Simulation summary

formula  symmetry  case  functional  remark  computed direct gap Eg,dir [eV]  observed
Bi2InSbTe6  -  sheet, +1% biaxial strain in its plane  DFT-HSE06  -  1.259  -
SnSi3O8  Cmmm  under biaxial strain of +1% in the (001) plane  DFT-PBE  -  2.950  -
Os2P2NCl  Pc  -  rev-vdW-DF2  -  0.493  -
In3Ga2AlN6  P3m1  under uniaxial strain of +1% in the [0001] direction  DFT-PBEsol  doubtful: the gap is so narrow that the bands may be crossed or inverted  0.026  -
ilmenite-type potassium metaantimonate  -  -  mBJ  -  4.517  -
cubic cadmium telluride  -  under uniaxial strain of +1.2% in the [111] direction  PW91  -  0.612  unstrained CdTe (sphalerite, F-43m): band gap = 1.5 eV (at Γ)
silicon  C2/m  under uniaxial strain of +3.6% in the [100] direction  DFT-r2SCAN  -  0.789  unstrained Si (Fd-3m): smallest direct gap = 3.4 eV (298 K, at Γ)
WMoS3Se  P3m1  under biaxial strain of -2% in the (0001) plane  PBE+D3(BJ)  -  1.267  -
CdTeMoO6  -  sheet, +1% biaxial strain in its plane  HSE06@PBE  -  4.958  -
Ge5Si9  C2  -  HSE06@PBE  -  1.497  -
h-boron nitride  P63/mmc  (0001) plane strained biaxially by -3%, remaining dimensions unchanged  GW (G₀W₀@PBE)  -  5.503  BN (hexagonal (h-BN), P63/mmc): smallest direct gap = 6.45 eV (film, doped, 300 K, photocurrent excitation spectroscopy)
InGaN2  P3m1  -1% uniaxial strain along [11-20]  PBE+D3  -  0.211  In0.5Ga0.5N (alloy, wurtzite, P63mc): band gap = 1.75 eV (film, 295 K, optical absorption)
CuAu-ordered Ga2PAs  P-4m2  -  WC  -  0.962  GaP0.5As0.5 (alloy, F-43m): smallest direct gap = 2.04 eV (polycrystal, 1e+17 carriers per cm³, 300 K, electroreflectance)
In3AlN4  R3m  under biaxial strain of +1.6% in the (0001) plane  DFT-PBE  doubtful: the gap is so narrow that the bands may be crossed or inverted  0.019  -
GeSiO4  P21  under an applied pressure of 4 GPa  GLLB-SC  -  7.971  -
Hf2ZrTiSe8  I-4  -  PBE0  doubtful: the step to a band edge, which was taken from another method's bands, may not hold here  1.646  -